Compound & Space group & System & Theory & Result & observed \\
\hline
AlPd2Y & No. 194 & pressure: 9 GPa & vdW-DF3-opt1 & mean density of states in a window of roughly ±0.2 eV centred on EF 0.526 states/eV per atom & - \\
Pt2CsFr3H4 & No. 38 & ε_biax = +3% in the (100) plane & HISS & lowest optical phonon frequency at Γ (imaginary shown as negative) 15.54 1/cm & - \\
Ca2Pd3Si & R-3m & - & HISS & compression modulus 97 GPa & - \\
delafossite CuGaO2 & R-3m & - & HSE & mean atomic volume 11.0 Å^3/atom & volume = 11.32 Å³/atom (diffraction) \\